Computed values

crystal & symmetry & system & experiment & theory & remark & result \\
\hline
tetragonal WPt$_{3}$Cu$_{2}$ & P4/mmm, No. 123 & - & - & EAM (force field) & doubtful: it relaxed to a cell whose proportions differ from the given one's by over 8%; without LO-TO splitting & maximum zone-center phonon frequency (no LO-TO splitting) 221 1/cm \\
tetragonal sodium azide (NaN$_{3}$) & I4/mcm, No. 140 & - & NaN3 (C2/m): bulk modulus 17.56 GPa (equation of state) & PET-MAD-S 1.6 (machine-learned potential) & - & compression modulus 32 GPa \\
triclinic CdInAlSe$_{3}$Te & P1, No. 1 & ε = +3.6% along [100], all other strain components zero & - & hybrid DFT (HSE06) & - & calculated band gap 2.12 eV \\
In5AlP4Sb2 & P3m1 & +1.5% uniaxial strain along [1-100] & - & r2SCAN+D3(BJ)-ATM+SOC & - & strain energy 1.516 meV atom⁻¹; longitudinal stress in uniaxial tension (+) or compression (−) 1.178 GPa \\
ZrC2 & P6/mmm & - & - & hybrid DFT (HSE06) & doubtful: it includes the strain energy of another functional's geometry & E$_{f}$ 0.78 eV atom⁻¹ \\
half-Heusler TiIrAs & - & - & - & TASK & - & effective mass of electrons 0.64 mₑ \\
cubic zirconium monocarbide & - & (110) biaxial strain, ε$_{∥}$ = +3%, ε$_{⊥}$ = 0 & unstrained ZrC (Fm-3m): zone-centre TO phonon 13 THz (zone-centre optical mode, TO and LO not distinguished) & hybrid DFT (HSE06) & without LO-TO splitting & maximum zone-center phonon frequency (no LO-TO splitting) 383 1/cm \\
MgHf3N4 & Pm-3m & - & - & GAM & - & density of states within about 0.2 eV of the Fermi energy 0.155 states/eV per atom \\